At the r2SCAN+D3 level, FeI2 (P-3m1) (remark: D3 may have made this false) shows a spin moment of Fe of 3.52 μB. Experiment gives it an ordered moment of 3.7 μB (for Fe).

At the SCAN level, antifluorite Li2S (Fm-3m) shows a formation energy of -1.53 eV/atom. When it is measured, the formation enthalpy is -440 kJ/mol (298 K, thermochemical tables).